Cr2GeC MAX phase
functional: optB86b-vdW
lattice parameter along the a axis: 2.933 angstrom
lattice parameter c: 11.906 angstrom
measured: a = 2.95, c = 12.08 Å (MAX phase)

B2 TiOs in Pm-3m
functional: rev-vdW-DF2
lattice parameter along the a axis: 3.078 angstrom
measured: a = 3.081 Å (B2)

D022 VPt3 in I4/mmm
functional: OFR2
lattice parameter along the a axis: 3.842 angstrom
lattice parameter c: 7.862 angstrom
measured: a = 3.839 Å (X-ray powder diffraction)

CsCl-type ScAg
functional: HSE06+D3
lattice parameter along the a axis: 3.362 angstrom
measured: a = 3.412 Å (diffraction)

β-LiAl in Fd-3m
functional: vdW-DF-cx
lattice parameter along the a axis: 6.363 angstrom
measured: a = 6.38 Å (δ (B32))

C15 LaRu2 in Fd-3m
functional: vdW-DF-cx
lattice parameter along the a axis: 7.614 angstrom
measured: a = 7.71 Å (diffraction)

orthorhombic LaAl in Cmcm
functional: PBEsol
lattice parameter along the a axis: 9.372 angstrom
lattice parameter b: 7.688 angstrom
lattice parameter c: 5.653 angstrom

orthorhombic ZnGeN2
functional: HSE06+D3
lattice parameter along the a axis: 5.409 angstrom
lattice parameter b: 6.385 angstrom
lattice parameter c: 5.144 angstrom
measured: a = 5.467, b = 6.446, c = 5.191 Å (powder XRD, on the paper's own axes)

CsCl-type TmZn
functional: revTPSS
lattice parameter along the a axis: 3.463 angstrom
measured: a = 3.516 Å (CsCl type, 298 K)

CoF2 in P42/mnm
functional: r2SCAN0
lattice parameter along the a axis: 4.665 angstrom
lattice parameter c: 3.168 angstrom
measured: a = 4.695, c = 3.18 Å (diffraction)

rhombohedral Ba3Cr2O8 in R-3m
functional: r2SCAN+D3
lattice parameter along the a axis: 5.719 angstrom
lattice parameter c: 21.338 angstrom
measured: a = 5.745, c = 21.388 Å (296 K, diffraction)

trigonal Ba5Ta4O15 in P-3m1
functional: PBE0
lattice parameter along the a axis: 5.791 angstrom
lattice parameter c: 11.859 angstrom
measured: a = 5.79, c = 11.75 Å (Ba5Ta4O15 type)